| crystal | space group | system | functional | atomic volume [Å^3/atom] | experiment |
|---|---|---|---|---|---|
| cubic Th2Co6B | Fm-3m | - | r²SCAN | 14 | - |
| InAlTe3 | Cc | - | HSEsol | 33 | - |
| rhombohedral Bi3AsSe3 | R3m | - | r²SCAN | 30 | - |
| CdZn3S4 | P3m1 | - | r²SCAN | 21 | - |
| rhombohedral Li3Al2 | R-3m | - | r²SCAN | 16 | - |
| triclinic Fe4Ti2O9 | P1 | - | r²SCAN+U | 10 | - |
| dolomite CaMg(CO3)2 | R-3 | - | r²SCAN | 11 | volume = 10.67 Å³/atom (diffraction) |
| orthorhombic BaPtZn2 | Cmcm | - | r²SCAN | 23 | - |
| half-Heusler MgNiSb | F-43m | - | GGA-PBEsol | 18 | - |
| hexagonal Ti3Ir2In3 | P-62m | - | r²SCAN | 18 | - |
| monoclinic BaTeSe2 | Pm | - | r²SCAN | 32 | - |
| BaPd5 | P6/mmm | - | r²SCAN | 19 | - |
| monoclinic AgPO4 | C2/c | - | r²SCAN+rVV10 | 13 | - |
| tetragonal Cu2MgSnTe4 | I-4 | - | r²SCAN+rVV10 | 30 | - |
| cubic CuSn2 | Fm-3m | - | r²SCAN | 22 | - |
| rhombohedral BiCu3Mg2O6 | R-3c | - | r²SCAN | 13 | - |
| monoclinic IrPSe4 | P2/m | - | r²SCAN+rVV10 | 22 | - |
| tetragonal Ba6Bi3O2 | I4/mmm | - | r²SCAN+rVV10 | 36 | - |
| tetragonal CuAlGeS4 | I-4 | - | r²SCAN | 20 | - |
| Sc8O3N2 | R-3m | no spin | r²SCAN | 14 | - |
| rhombohedral Ba2PbCeO6 | R-3 | - | HSE | 16 | - |
| HfTaSe4 | P3m1 | - | r²SCAN | 25 | - |
| LiMgBN2 | I-4m2 | - | r²SCAN | 13 | - |
| orthorhombic RbSb | P2_12_12_1 | - | r²SCAN | 43 | volume = 42.17 Å³/atom (diffraction) |